Zn2LaCu (space group F-43m); PBEsol; lowest optical phonon at the zone centre (negative if imaginary): 85.90 cm⁻¹
NBT (space group P4mm); r²SCAN; lowest optical phonon at the zone centre (negative if imaginary): 85.65 cm⁻¹; mean electronic relative permittivity: 4.944; long-wavelength refractive index (mean over directions): 2.224; birefringence (extraordinary less ordinary index): -0.069 [experimental value: NaBiTi2O6 (alloy, R3c): refractive index 2.321 (film, transmission fringes)]
InAlAsBi (space group P2221); PBEsol; lowest optical phonon at the zone centre (negative if imaginary): 27.08 cm⁻¹
Cd2SiSeS3 (space group P1); r²SCAN; lowest optical phonon at the zone centre (negative if imaginary): 60.29 cm⁻¹
Pt4NiAu (space group P4/mmm); HSE06 (remark: doubtful: the run may have ended in a false, metastable or unconverged electronic or spin state); lowest optical phonon at the zone centre (negative if imaginary): -131.0 cm⁻¹
LaLu2Zn (space group P4mm); PET-OMat-S (machine-learned potential); lowest optical phonon at the zone centre (negative if imaginary): 68.29 cm⁻¹
Zr2MoS6 (space group C2/m); rVV10; lowest optical phonon at the zone centre (negative if imaginary): 62.03 cm⁻¹
ZrMo2O8 (space group Pmn21), -2% uniaxial strain along [001]; PBEsol (remark: doubtful: the cell isn't fully relaxed); lowest optical phonon at the zone centre (negative if imaginary): 24.87 cm⁻¹; mean electronic relative permittivity: 3.761; long-wavelength refractive index (mean over directions): 1.939
BaAl2AgGe (space group I4mm); PET-MAD-S 1.6 (machine-learned potential); lowest optical phonon at the zone centre (negative if imaginary): 97.03 cm⁻¹
Sr2NiCuSb2 (space group P-6m2); HSE06; lowest optical phonon at the zone centre (negative if imaginary): 61.40 cm⁻¹
MgIn2HfO6 (space group R3), -3% uniaxial strain along [11-20]; HSE06; lowest optical phonon at the zone centre (negative if imaginary): 123.5 cm⁻¹
Sc3Te2Se (space group P-3m1), -3% uniaxial strain along [0001]; PBEsol; lowest optical phonon at the zone centre (negative if imaginary): 102.4 cm⁻¹
AgAlSnTe4 (space group I-4); PBEsol; lowest optical phonon at the zone centre (negative if imaginary): 42.63 cm⁻¹
ScRhNi2 (space group P4/mmm), on the lattice of ScRhPt2; SevenNet-0 (machine-learned potential); lowest optical phonon at the zone centre (negative if imaginary): 77.07 cm⁻¹
ZrAs2O6F2 (space group P-3m1); HSE06+D3; lowest optical phonon at the zone centre (negative if imaginary): -30.64 cm⁻¹
A15 Nb3Au, -1.5% biaxial strain in the (111) plane; PBEsol; lowest optical phonon at the zone centre (negative if imaginary): 83.39 cm⁻¹